DFT results

perovskite YFeO3 by BEEF-vdW -> formation energy -2.5 eV per atom
cadmoindite (CdIn2S4), r2SCAN-optimized structure by B3LYP -> calculated least direct gap 2.54 eV [observed: smallest direct gap = 2.47 eV (300 K, photovoltaic effect)]
defect chalcopyrite HgGa2Se4, geometry: r2SCAN-rVV10 by HSE06 with spin-orbit coupling -> calculated band gap 1.8 eV [observed: band gap = 1.95 eV]
α-InCl in P213, geometry: r2SCAN-rVV10 by G0W0@HSE06 -> calculated least direct gap 3.38 eV
MgIn2S4 in Imma by vdW-DF2 -> volume 24 Å³ per atom [observed: MgIn2S4 (Fd-3m): volume = 21.80 Å³/atom (diffraction)]
zircon-type YCrO4 by HSEsol -> isotropic shear modulus 53.4 GPa, isotropic Young's modulus 143 GPa, isotropic Poisson's ratio 0.335, elastic constant C11 242 GPa, elastic constant C12 60.1 GPa, elastic constant C13 93.9 GPa
Zn2MoO4(SeO3) in P21 by PBE0 -> lattice constant a 5.144 Å, lattice constant b 8.505 Å, lattice constant c 7.323 Å, cell angle β 99.19 degrees
Pb2(VO)3(SeO3)5 in Pnma by PBEsol -> volume 14 Å³ per atom [observed: volume = 14.74 Å³/atom (293 K, diffraction)]
double perovskite Cs2NaFeCl6 in Fm-3m by revPBE (remark: the highest polar mode's) -> TO phonon at Γ 202 cm⁻¹
Ba3Zr2S7 in P42/mnm by revPBE -> volume 28 Å³ per atom [observed: volume = 26.32 Å³/atom (153 K, diffraction)]
orthorhombic Ni2Si by BEEF-vdW -> bulk modulus 185 GPa [observed: bulk modulus = 147 GPa (orthorhombic Pbnm, x-ray diffraction)]
SmAlO3 in Pnma by r²SCANh -> volume 10 Å³ per atom [observed: volume = 10.46 Å³/atom (diffraction)]
CsHoZnTe3 in Cmcm, on the r2SCAN+rVV10 structure by LC-ωPBE (remark: 4f levels left out) -> calculated least direct gap 6.41 eV [observed: band gap = 2.12 eV (orthorhombic, approximate)]
hcp Sc by vdW-DF2 -> longitudinal speed of sound 5.62 km/s, transverse speed of sound 3.20 km/s, Debye temperature 362 K [observed: longitudinal speed of sound = 5.57 km/s, transverse speed of sound = 3.07 km/s, Debye temperature = 360 K (low-temperature value)]
Ti3O5(OH)2 in C2/m by PBE0 -> formation energy -2.6 eV per atom
B1 KF, r2SCAN-optimized structure by r²SCAN with independent particles and r²SCAN's gap, where absorption reaches 1 per μm -> calculated optical gap 6.92 eV [observed: band gap = 11.0 eV (rock-salt, approximate)]
spinel Yb2CdS4 by r²SCAN, corrected for spin-orbit coupling -> calculated band gap 0.0 eV [observed: band gap = 2.5 eV (spinel)]
rock-salt NaH by vdW-DF-cx -> lattice constant a 4.867 Å [observed: a = 4.89 Å (rock salt)]
KBaB5O9 in P21/c by PBEsol -> formation energy -2.6 eV per atom
B2 CsBr by SCAN -> calculated band gap 5.2 eV [observed: band gap = 7.3 eV]
NiTa2O6 in P42/mnm, on the r2SCAN+U structure by HSE06 (remark: on the structure from r²SCAN+U, of the electrons alone, at long wavelengths) -> refractive index 2.19, birefringence 0.100
rock-salt YN in Fm-3m by r2SCAN -> lattice constant a 4.897 Å [observed: a = 4.88 Å (X-ray diffraction)]
ilmenite-type NiTiO3 by revPBE+D3 (remark: D3 may have made this false; the highest of several in any direction) -> LO phonon at Γ 698 cm⁻¹
MgO in Fm-3m by PBE+D3 -> lattice constant a 4.208 Å [observed: a = 4.21 Å (rock-salt, 298 K)]
Cs2HfF6 in P-3m1 by RPBE -> calculated band gap 6.9 eV
rock-salt CoO in Fm-3m by revPBE (remark: without LO-TO splitting) -> highest zone-center phonon frequency 340 cm⁻¹ [observed: highest zone-centre phonon = 335.2 cm⁻¹ (295 K, infrared reflectivity)]
filled skutterudite LaRu4P12 by vdW-DF-cx -> formation energy -0.7 eV per atom
Magnéli phase V4O7 by BEEF-vdW -> volume 10 Å³ per atom [observed: volume = 9.82 Å³/atom (diffraction)]
WTe2 in Pmn21 by optB86b-vdW -> volume 26 Å³ per atom
K2Ce(PO4)2 in I41/amd by r²SCAN+D3 -> lattice constant a 6.842 Å, lattice constant c 17.633 Å [observed: a = 7.032, c = 16.68 Å (diffraction)]
B33 ZrNi in Cmcm by r²SCANh -> lattice constant a 3.233 Å, lattice constant b 10.047 Å, lattice constant c 4.049 Å [observed: a = 3.262, b = 9.972, c = 4.103 Å (orthorhombic Cmcm, 300 K, powder XRD, on the paper's own axes)]
HgCr2S4 in Fd-3m by vdW-DF-cx -> lattice constant a 10.211 Å [observed: a = 10.206 Å (spinel)]